Calculations on Al2YSi2 (space group #164) with DFT-r2SCAN yield a volume of 20.0 Å³/atom. As measured, it has a volume of 20.06 Å³/atom (diffraction).
With SCC-DFTB (tight binding), we obtain for 4H-silver (at 7.5 GPa) a volume of 18.1 Å³/atom. In experiments on Ag (P63/mmc) at ambient pressure, the volume is 18.04 Å³/atom (diffraction).
Calculations on L12 In3Y with DFT-PBE yield a volume of 24.9 Å³/atom. In the lab, it shows a volume of 24.33 Å³/atom (diffraction).
With vdW-DF-C09, we obtain for AuLaGe (space group #186) a volume of 23.1 Å³/atom. Experimentally, it has a volume of 23.45 Å³/atom (diffraction).
With DFT (LDA), we obtain for Bi2Pb2Ca (space group #164) a volume of 33.9 Å³/atom.
With PET-OMAD-S (machine-learned potential), we obtain for Cd2CaAs2 (space group #164) a volume of 23.5 Å³/atom. In the lab, it shows a volume of 23.99 Å³/atom (diffraction).
Calculations on Al5Mo3 (space group #123) with PET-OMat-S (machine-learned potential) yield a volume of 15.3 Å³/atom.
With DFT-r2SCAN, we obtain for Al2AsSb (space group #115) ((001)-plane biaxial strain: -0.75%) a volume of 25.9 Å³/atom.